Computed values

At the r2SCAN level, cubic MgZrZn₂ intermetallic in Fm3̄m, #225 shows a cell volume per atom of 17.5 Å³/atom.

According to PET-OMat-S (machine-learned potential), rhombohedral lithium scandium tin oxide (LiScSn₂O₆) in R3, #146 (-2.4% uniaxial strain along [0001]) (remark: without LO-TO splitting) has an ω_max(Γ) of 655 1/cm.

At the HSEsol level, TiRh7 in Fm-3m (+3% biaxial strain in the (001) plane, other dimensions held) shows a calculated band-gap energy of 0.00 eV.

According to optB86b-vdW, Mg4PtZnGe2 in P-6m2 (remark: doubtful: it includes the strain energy of another functional's geometry) has an enthalpy of formation of -0.25 eV atom⁻¹.

According to PBEsol, cubic LiZrPdGa intermetallic in F4̄3m, #216 has a bulk modulus B of 127 GPa.

According to optB86b-vdW, tetragonal Mn₃CoSn₈ intermetallic in P422, #89 (remark: doubtful: it includes the strain energy of another functional's geometry) has an enthalpy of formation of 0.00 eV atom⁻¹.

According to PBEsol, zinc-blende AlP in F-43m (+1.2% uniaxial strain along [111]) has a lowest zone-centre optic mode frequency (negative when imaginary) of 428.1 1/cm, an ε∞ (isotropic average) of 8.337, a directionally averaged long-wavelength refractive index of 2.887 and a birefringence (ne − no) of 0.016. Experiment gives unstrained AlP (sphalerite, F-43m) an electronic permittivity of 7.5 (derived from refractive index measurements). Experiment gives unstrained AlP (zincblende, F-43m) a refractive index of 3 (300 K).

According to HSE06, Sr2Ge4Te5S in C2/m has an enthalpy of formation of -0.61 eV atom⁻¹.

At the HSE06 level, orthorhombic titanium selenide (TiSe₂) in Pbca, #61 shows a calculated band-gap energy of 0.66 eV. When TiSe2 (1T, normal state (1x1x1), P-3m1) is measured, the band gap is 0.08 eV (300 K, ARPES).

According to PBEsol, triclinic K₆B₂Sb₃As in P1, #1 has a harmonic mean of the directional hole effective masses of 0.742 m_0, a G_Hill of 6.63 GPa, a VRH-averaged elastic modulus E of 17.42 GPa, a largest normal-mode wavenumber at the simulation cell's Brillouin-zone center of 911.6 1/cm, a Voigt-Reuss-Hill Poisson ratio ν_VRH of 0.313 and a longitudinal wave speed cL in a polycrystal of 2.945 km s⁻¹.

According to r2SCAN, InBiO4 in P2/c (+3% biaxial strain in the (001) plane, other dimensions held) has a mean nearest-neighbour (NN) spacing of 2.116 Å, a minimum distance from Bi to its nearest neighbors of 2.085 Å and a first-shell Bi bond distance (max.) of 2.220 Å.

At the PBEsol level, hexagonal Mn₅Fe intermetallic in P6̄2m, #189 (+3.38% shear strain between [11-20] and [1-100]) shows a lowest zone-centre optic mode frequency (negative when imaginary) of 145.1 1/cm.

According to r2SCAN+rVV10, tetragonal Ag₂NiGeS₄ in I4̄, #82 (remark: doubtful: the run may have ended in a false, metastable or unconverged electronic or spin state) has a DOS near EF (about ±0.2 eV) of 0.398 states/eV per atom and a spin polarization near the Fermi level of -99.04 %.

According to MS-B86bl, orthorhombic rubidium magnesium copper selenide (RbMgCuSe₂) in Cmme, #67 has an enthalpy of formation of -0.93 eV atom⁻¹.

At the HSE06 level, rhombohedral gold gallium sulfide (AuGaS₂) in R3̄m, #166 (on the lattice of AuAlS2) shows a calculated direct band gap of 2.449 eV.

At the BEEF-vdW level, HfZrTi2Ta4Ge4 in Amm2 (at 16 GPa) shows a DOS near EF (about ±0.4 eV) of 0.529 states/eV per atom.

At the LDA+SOC level, monoclinic MoGeO₂ in C2/m, #12 (on the lattice of MoSnO2) shows a DOS near EF (about ±0.4 eV) of 0.611 states/eV per atom, a largest single-site spin moment (m_max) of 1.276 Bohr magnetons and a largest absolute orbital contribution to an atom's magnetic moment of 0.051 Bohr magnetons.

At the PBEsol level, rhombohedral indium gallium aluminum nitride (InGa₃Al₃N₇) in R3m, #160 (remark: without LO-TO splitting) shows an ω_max(Γ) of 815 1/cm.

According to MACE-MPA-0 (machine-learned potential), orthorhombic InB₃AsBi₃ in Amm2, #38 has an enthalpy of formation of 0.56 eV atom⁻¹.

At the r2SCAN level, tetragonal Zn₂SnSiN₄ in I4̄, #82 shows an enthalpy of formation of -0.50 eV atom⁻¹.

At the PET-OMat-S (machine-learned potential) level, Ga3Al2P3Sb2 in Imm2 (-3% biaxial strain in the (001) plane, other dimensions held) (remark: without LO-TO splitting) shows an ω_max(Γ) of 432 1/cm.

At the MACE-MPA-0+D3(BJ) (machine-learned potential) level, monoclinic LuHOSe in P2₁/m, #11 shows a bulk modulus B of 65 GPa.

According to HSE06, orthorhombic SnSiO₄ in Pnc2, #30 has an effective mass of electrons of 0.31 m_0.

At the HSE06 level, orthorhombic Pt₂CuAl intermetallic in Cmmm, #65 shows an enthalpy of formation of -0.81 eV atom⁻¹.